LAK run on scheelite CaWO4 finished: C33 = 140 GPa, C44 = 37.4 GPa, C66 = 47.3 GPa; vs experiment: C33 125 GPa (scheelite, single crystal, 298 K), C44 34 GPa (single crystal, 293 K), C66 40.7 GPa (scheelite, single crystal, 298 K)
r²SCANh run on 2H-MoSe2 (space group P63/mmc) finished: calculated band gap = 1.68 eV; vs experiment: band gap 1.08 eV (2H, 300 K, photocurrent spectroscopy)
GGA-PBE run on rock-salt EuO finished: spin magnetic moment μS on the europium atom = 6.57 μB; vs experiment: ordered moment 6.9 μB (rock salt, for Eu)
revPBE run on Sr2SnS3F2 (space group Pnma) finished: volume per atom = 22.6 Å^3/atom; vs experiment: volume 20.79 Å³/atom (diffraction)
rVV10 run on MnSn2 (space group I4/mcm) finished: volume per atom = 20.4 Å^3/atom; vs experiment: volume 20.13 Å³/atom (diffraction)
HSE run on Bi2Hg3S2Cl8 (space group C2/m) finished: length of lattice vector a = 13.142 Å, b = 7.557 Å, cell parameter along the c axis = 9.466 Å, beta = 117.00 degrees; vs experiment: a = 12.938, b = 7.383, c = 9.261 Å (on the paper's own axes)
PBE+D3 run on BN (space group F-43m) finished: K0 = 381 GPa; vs experiment: bulk modulus 401 GPa (zincblende, ceramic)
r²SCANh run on monoclinic CuF2 finished: enthalpy of formation = -1.96 eV atom⁻¹; vs experiment: formation enthalpy -539.8 kJ/mol (298.15 K, HCl solution calorimetry)
HSE06+D3 run on Ca3ZrSi2O9 (space group P21/c) finished: ε(0) = 11.0; vs experiment: static permittivity 10.6 (cuspidine, ceramic, microwave frequency)
r²SCAN run on PbHfO3 (space group Pbam) finished: calculated band gap = 3.22 eV; vs experiment: band gap 3.4 eV (perovskite, optical measurement)
MS2 run on CsCl-type ScCu finished: enthalpy of formation = -0.26 eV atom⁻¹
rev-vdW-DF2 run on Ba2GdInSe5 (space group Cmc21) finished: volume per atom = 29.9 Å^3/atom; vs experiment: volume 29.57 Å³/atom (153 K, diffraction)